Calculated properties

When rhombohedral TaSrN2 (R-3m, #166) is calculated with r2SCAN, the density is 9.35 g/cm³, the energy above competing phases is 144 meV/atom, the cohesive energy is 6.05 eV/atom and the states at Fermi level is 0.34 per eV per atom. When orthorhombic Pt3MgO6 (Cmmm, #65) is calculated with HSE06, the calculated band gap is 1.35 eV. We ran r2SCAN+rVV10 on monoclinic MoHgO4 (C2/c, #15) and found that its shear modulus is 37 GPa and its Young's modulus is 96 GPa. When inverse spinel SnZn2O4 (Imma, #74) is calculated with Boltzmann equation in r2SCAN, the share of the lattice thermal conductivity that is tunnelling between modes at 300 K by the Boltzmann equation in r2SCAN is 3.25 %, the ratio of the lattice thermal conductivity in r2SCAN at 300 K in the best direction to that in the worst is 1.31, the lattice thermal conductivity in r2SCAN at 300 K in the worst direction is 11.42 W/(m K), the mean width of the phonons, as a share of their frequency, in r2SCAN at 300 K is 2.2 % and the mean lattice thermal conductivity at 300 K by the Boltzmann equation in r2SCAN is 12.81 W/(m K). We ran r2SCAN on Y3Pd2Au3 (P4/mmm) and found that its magnetic moment is 0.00 μB per atom. When rhombohedral Zr2CS (R-3m, #166) is calculated with r2SCAN, the volume is 15.7 Å³ per atom. Experiment gives Zr2CS (P63/mmc) a volume of 15.12 Å³/atom (diffraction). When a (101)-oriented surface of tetragonal Ag3Mg5 (I4/mcm, #140) is calculated with r2SCAN, the work function is 3.95 eV. When tetragonal ordered ScSe0.8S0.2 (I4/m, #87) is calculated with r2SCAN, the bulk modulus is 86 GPa. When rhombohedral BiLa2Te (R-3m, #166) is calculated with r2SCAN+rVV10, the contrast of the reflectance between polarisations at 1064 nm is 5 points. We ran r2SCAN on trigonal CrInTeO6 (P321, #150) (remark: the magnetic order is undecided) and found that its largest atomic moment is 2.42 μB, its magnetisation is 0.11 T and its lead of parallel spins over the best other order is -4 meV per magnetic atom. We ran r2SCAN on orthorhombic Lu3Sb2Se (Immm, #71) and found that its magnetic moment is 0.00 μB per atom. When tetragonal ZnHg2MgSe4 (I-4, #82) is calculated with Boltzmann equation in r2SCAN+rVV10, the share of the lattice thermal conductivity that is tunnelling between modes in r2SCAN with dispersion forces at 300 K is 18.38 %, the ratio of the best direction's lattice thermal conductivity to the worst's at 300 K by the Boltzmann equation in r2SCAN is 1.15, the lattice thermal conductivity in its worst direction at 300 K by the Boltzmann equation in r2SCAN is 0.58 W/(m K), the mean width of the phonons, as a share of their frequency, in r2SCAN with dispersion forces at 300 K is 5.7 % and the mean lattice thermal conductivity at 300 K by the Boltzmann equation in r2SCAN is 0.60 W/(m K). When double perovskite MoNiBa2O6 (Fm-3m, #225) (temperature: 300) is calculated with Boltzmann equation in PET-OMat, on a structure that the potential relaxed and DFT didn't (remark: without scattering by spins), the mean lattice thermal conductivity at 300 K by the Boltzmann equation in a learned potential is 5.67 W/(m K), the lattice thermal conductivity in its best direction at 300 K by the Boltzmann equation in a learned potential is 5.67 W/(m K), the lattice thermal conductivity in its worst direction at 300 K by the Boltzmann equation in a learned potential is 5.67 W/(m K), the ratio of the best direction's lattice thermal conductivity to the worst's at 300 K by the Boltzmann equation in a learned potential is 1.00, the mean lattice thermal conductivity with one isotope of each element at 300 K by the Boltzmann equation in a learned potential is 5.76 W/(m K) and the lattice thermal conductivity along a at 300 K by the Boltzmann equation in a learned potential is 5.67 W/(m K). When rhombohedral IrPtTe3 (R-3m, #166) is calculated with r2SCAN+D4, the density is 10.74 g/cm³, the energy above competing phases is 48 meV/atom and the states at Fermi level is 0.54 per eV per atom. We ran r2SCAN+rVV10 on monoclinic Au5Sr7 (C2/m, #12) and found that its shear modulus is 13 GPa and its Young's modulus is 34 GPa. When rhombohedral GeAs2Te4 (R-3m, #166) is calculated with r2SCAN+rVV10, the magnetic moment is 0.00 μB per atom. When calcite-type ZnCO3 is calculated with r2SCAN, the lattice thermal conductivity along a at 300 K by the Boltzmann equation in r2SCAN is 5.16 W/(m K), the lattice thermal conductivity along b at 300 K by the Boltzmann equation in r2SCAN is 5.16 W/(m K), the lattice thermal conductivity along c at 300 K by the Boltzmann equation in r2SCAN is 5.47 W/(m K), the free path beyond which half of the heat is carried at 300 K by the Boltzmann equation in r2SCAN is 13.7 nm, the mean lattice thermal conductivity with one isotope of each element at 300 K by the Boltzmann equation in r2SCAN is 5.34 W/(m K) and the share of the heat-carrying phonons' scattering that is by four-phonon collisions at 300 K by the Boltzmann equation in r2SCAN is 8.0 %. As measured, it has a thermal conductivity of 2.56 W/(m K) (smithsonite, 298 K) and a thermal conductivity of 3.47 W/(m K) (polycrystal, 308 K, Birch-type apparatus on machined disks). We ran r2SCAN on a (10-10)-oriented surface of rhombohedral Al5Ag12Sr2 (R-3m, #166) and found that its surface energy is 0.99 J/m². We ran Boltzmann equation in r2SCAN on monoclinic Al5As3S3 (Cm, #8) (temperature: 300, grain: 20) and found that its mean lattice thermal conductivity at 300 K by the Boltzmann equation in r2SCAN is 20.62 W/(m K), its lattice thermal conductivity in its worst direction at 300 K by the Boltzmann equation in r2SCAN is 18.19 W/(m K), its ratio of the best direction's lattice thermal conductivity to the worst's at 300 K by the Boltzmann equation in r2SCAN is 1.24, its mean width of the phonons, as a share of their frequency, at 300 K by the Boltzmann equation in r2SCAN is 0.48 %, its share of the lattice thermal conductivity that is tunnelling between modes at 300 K by the Boltzmann equation in r2SCAN is 0.40 % and its mean lattice thermal conductivity in r2SCAN at 300 K in grains of 20 nm is 3.39 W/(m K). When monoclinic Gd2Si2O7 (P2_1/c, #14) is calculated with r2SCAN, the shear modulus is 54 GPa and the Young's modulus is 139 GPa. When tetragonal Mn2ErSi2 (I4/mmm, #139) is calculated with r2SCAN, the bulk modulus is 133 GPa. We ran r2SCAN on monoclinic CsAsF4 (P2_1, #4) and found that its electronic permittivity is 2.16, its lowest optical vibration at Γ is 24 cm⁻¹ and its highest vibration at Γ, with the longitudinal shift is 652 cm⁻¹. When rhombohedral Al5Ag3 (R3m, #160) is calculated with r2SCAN, the bulk modulus is 100 GPa. We ran HSE06 on hexagonal SrNaAs (P-62m, #189) and found that its calculated least direct gap is 1.61 eV. When rhombohedral Bi3O3Se (R-3, #148) is calculated with r2SCAN, the magnetic moment is 0.00 μB per atom. We ran r2SCAN, with independent particles on PdIrO4 (P2/m) and found that its film's extinction coefficient k at 193 nm is 1.52, its film's refractive index n at 193 nm is 1.75 and its thickness for an optical density of 3 at 193 nm is 70 nm. We ran r2SCAN on monoclinic RuNiSe4 (P2_1/c, #14) and found that its magnetic moment is 0.00 μB per atom. When the (102) surface of NaIn2Ga (P4/mmm) is calculated with PBEsol, the surface energy is 0.43 J/m². When ZnMnFe4O8 (F-43m) is calculated with r2SCAN+U, the largest atomic moment is 4.00 μB, the magnetisation is 1.14 T and the lead of parallel spins over the best other order is -113 meV per magnetic atom. Experimentally, Mn0.5Zn0.5Fe2O4 (alloy, Fd-3m) has a saturation magnetisation of 0.25 T (ceramic). We ran r2SCAN on a (310)-oriented surface of tetragonal AlW2B2 (P4/mbm, #127) and found that its surface energy is 2.87 J/m². We ran r2SCAN on orthorhombic Ru2NdB2 (Fddd, #70) and found that its formation energy is -0.59 eV per atom. We ran Eliashberg theory (on r2SCAN's linear response, with PBEsol's spin-orbit correction) on maslovite (PtBiTe) and found that its Sommerfeld coefficient γ in r2SCAN, with any correction for spin-orbit coupling is 5.24 mJ/(mol K²), its superconducting temperature by anisotropic Eliashberg theory in r2SCAN, with any correction for spin-orbit coupling is 0.7 K, its electron-phonon coupling λ in r2SCAN, with any correction for spin-orbit coupling is 0.49, its superconducting temperature by isotropic Eliashberg theory in r2SCAN, with any correction for spin-orbit coupling is 0.6 K, its London penetration depth without defects in r2SCAN, with any correction for spin-orbit coupling is 67 nm and its coherence length without defects in r2SCAN, with any correction for spin-orbit coupling is 745 nm.